| Crystal | Space group | Case | Functional | Remark | Result | expt. |
|---|---|---|---|---|---|---|
| Sr3GaP3 | Cmce, orthorhombic | neutral strontium vacancy (VSr) (8-fold site), 28-atom host supercell, chemical potentials taken from the elemental phases | r2SCAN | doubtful: it includes the strain energy of another functional's geometry | formation enthalpy 4.77 eV | - |
| AlB2 | P6/mmm | (11-20) surface, 6.0 Å film | PET-MAD-S 1.6 (machine-learned potential) | - | specific surface energy 2.44 J m-2 | - |
| SnGe | F-43m, cubic | - | r2SCAN | doubtful: it includes the strain energy of another functional's geometry | E_form 0.04 eV atom⁻¹ | - |
| Ga4Al2Sb2PN3 | Pm, monoclinic | - | r2SCAN | doubtful: it includes the strain energy of another functional's geometry | excess enthalpy over a mechanical mixture of Pm Ga4Al2P3N3 and Pm Ga4Al2Sb3N3 112.4 meV per atom | - |
| Zn2STe | P3m1, trigonal | - | HSE06@PBE | - | calculated bandgap energy 1.12 eV | ZnS0.5Te0.5 (alloy): band gap 2.36 eV |
| yttrium orthoniobate (YNbO4) | P21, monoclinic | - | mBJ | - | calculated largest energy gap near the Fermi level 3.408 eV; calculated gap between the highest occupied and lowest unoccupied levels 3.408 eV | YNbO4 (monoclinic fergusonite, C2/c): band gap 4.55 eV (powder, UV-vis diffuse reflectance) |
| WMo | Cmmm, orthorhombic | - | rev-vdW-DF2 | - | electronic DOS in a window of about ±0.2 eV centered on the Fermi energy 0.549 states/eV per atom; average band velocity magnitude at E_F 7.656 10⁵ m/s | - |
| Cd2SeTe | P3m1, trigonal | arsenic dopant on a tellurium site (AsTe), 1/9 substitution | LDA | - | substitution energy 1.24 eV | - |